Simulation summary

Calculations on rhombohedral Bi1 Cu1 Se1 Te1 [R-3m] with DFT-LDA (remark: doubtful: the gap is so narrow that the bands may be inverted) yield an electron band mass of 0.08 mₑ.
Calculations on tetragonal bismuth oxytelluride [I4/mmm] (+4.5% shear, axes [100] and [001]) with HSE12s yield a calculated bandgap energy of 0.3 eV.
Calculations on monoclinic Cd2 Hg4 Se1 Te5 [Cm] with PET-MAD-S 1.6 (machine-learned potential) yield an isotropic shear modulus μ (Hill approximation) of 11.64 GPa, a Hill Young's modulus EH of 31.81 GPa, a Hill-averaged Poisson ratio of 0.366, a vL (polycrystal) of 2.804 km s⁻¹, a shear sound speed (polycrystalline) of 1.288 km s⁻¹ and an elastic-constant Debye temperature TD of 132.8 K.
Calculations on KCdN3O6 [R3] with DFT (PBEsol) yield an a-axis lattice constant of 7.600 Å, a unit-cell edge length c of 9.048 Å, a ρ_calc of 3.187 g cm⁻³ and a mean NN distance of 1.513 Å. Measurements on it find a = 7.59 Å (powder X-ray diffraction).
With DFT (r2SCAN), we obtain for cubic barium aluminum niobate [Fm-3m] (+2% (111) biaxial strain) a strain energy Es of 11.64 meV atom⁻¹ and an average in-plane normal stress (+ tensile, − compressive) of 7.483 GPa.
With DFT (PBEsol), we obtain for B20-type manganese monogermanide (tetrahedral spin order) a mean atomic volume of 13 Å³ per atom.
With SevenNet-0 (machine-learned potential), we obtain for cubic ordered V₃Sn₀.₅Ge₀.₅ [Pm-3] a mean atomic volume of 14 Å³ per atom.
Calculations on tetragonal Ba2 O4 Ta1 [I4/mmm] (+1.6% strain along [001], no Poisson relaxation) with DFT (PBEsol) yield an electronic DOS in a window of about ±0.2 eV centered on the Fermi energy of 0.317 states/eV per atom, a strain energy Es of 2.577 meV atom⁻¹ and a uniaxial normal stress (compression negative) of 3.032 GPa.
With DFT (PBEsol), we obtain for rhombohedral Cu1 F6 Gd1 [R-3m] (cell parameters taken from LaCuF₆) (remark: doubtful) a reciprocal of the direction-averaged inverse hole effective mass of 1.465 mₑ.
Calculations on tetragonal Mg1 Sb1 Sr1 [I4/mmm] with BEEF-vdW yield a formation energy from the elements of -0.7 eV/atom.
Calculations on orthorhombic Ba2 Bi1 Cd1 P1 [Cmc2₁] with hybrid DFT (HSE06) (remark: doubtful: it includes the strain energy of another functional's geometry) yield a formation energy from the elements of -0.9 eV/atom.
With SevenNet-l3i5+D3(BJ) (machine-learned potential), we obtain for orthorhombic Ag5 F2 O4 P1 [Amm2] (remark: without LO-TO splitting) a top zone-centre optical mode of 936 cm⁻¹.
With hybrid DFT (HSE06), we obtain for tetragonal Mo1 Ti4 [I4/m] an electronic DOS in a window of about ±0.2 eV centered on the Fermi energy of 1.058 states/eV per atom.
Calculations on tetragonal Ge1 P1 Ru2 Y1 [I4mm] with vdW-DF2 (remark: doubtful: it includes the strain energy of another functional's geometry) yield a formation energy from the elements of -0.6 eV/atom.
Calculations on tetragonal Al1 Hf5 Zn4 [P4/mmm] with hybrid DFT (HSE06) yield a mean atomic volume of 18 Å³ per atom.
With DFT (PBEsol), we obtain for cubic potassium hexachlorotantalate(IV) [Fm-3m] (+0.5% (110) biaxial strain) an electronic DOS in a window of about ±0.2 eV centered on the Fermi energy of 0.897 states/eV per atom, a strain energy Es of -0.100 meV atom⁻¹ and an average in-plane normal stress (+ tensile, − compressive) of 0.165 GPa.
Calculations on tetragonal Hg2 Mg5 S7 [I-4m2] with DFT (r2SCAN) yield a calculated Eg (direct) of 1.464 eV.
With HSE12s, we obtain for hexagonal Mn1 Ni5 [P-62m] (-2.25% (0001) biaxial strain) a calculated bandgap energy of 0.0 eV.
With DFT (r2SCAN), we obtain for cubic Cs2 F6 K1 Ti1 [Fm-3m] (-2.25% (111) biaxial strain) (remark: doubtful: the cells may be in different spin or electronic states, so their differences needn't come from the stated change) an electronic DOS in a window of about ±0.2 eV centered on the Fermi energy of 0.558 states/eV per atom and a strain energy Es of -5.150 meV atom⁻¹.
With optB86b-vdW, we obtain for orthorhombic La3 Mg1 S1 [Pmmm] a formation energy from the elements of -0.8 eV/atom.
With hybrid DFT (HSE06), we obtain for Mn3FeCo2Ni6 [Pmm2] (+2% biaxial strain in the (001) plane, other dimensions held) a net magnetization of 1.8 μB/atom.
Calculations on tetragonal Cs3 Mn1 O4 [I-42m] (cell parameters taken from Cs₃ReO₄) with DFT (PBEsol) yield a max. atomic spin moment ms of 1.588 Bohr magnetons.
Calculations on triclinic C₁₂H₄I₄O₂S₄ [P-1] (at 3 GPa) with PET-MAD-S 1.6+D3(BJ) (machine-learned potential) yield a mean atomic volume of 15 Å³ per atom. When C12H4I4O2S4 (P-1) at ambient pressure is measured, the volume is 17.76 Å³/atom (300 K, diffraction).
With SevenNet-0 (machine-learned potential), we obtain for rhombohedral Ni2 Ru1 Sc4 Zn1 [R-3m] a bulk modulus K of 87 GPa.